Calculated properties

formula & space group & functional & calculated energy band gap [eV] & experiment \\
\hline
Pb$_{2}$Al$_{2}$Si$_{2}$O$_{9}$ & Pbcn & DFT-HSE06 & 3.87 & - \\
aurivilliusite (Hg$_{2}$OI) & - & DFT-HSE06 & 1.60 & - \\
CsCdBr$_{2}$F & P4/mmm & r2SCAN+rVV10 & 2.23 & - \\
AgHgPS$_{4}$ & Pc & DFT-HSE06 & 2.53 & band gap = 2.63 eV (optical band gap) \\
MgZnTe$_{2}$ & I$\bar{4}$2d & GW (G₀W₀@r2SCAN) & 3.31 & - \\
Ba$_{5}$P$_{2}$OS & Cmc2$_{1}$ & DFT-HSE06 & 1.25 & - \\
MnAlCrO4 & Imma & DFT-HSE06 & 3.78 & - \\
BeS & P4$_{2}$/mnm & DFT-HSE06 & 4.29 & BeS (F-43m): band gap = 5.5 eV \\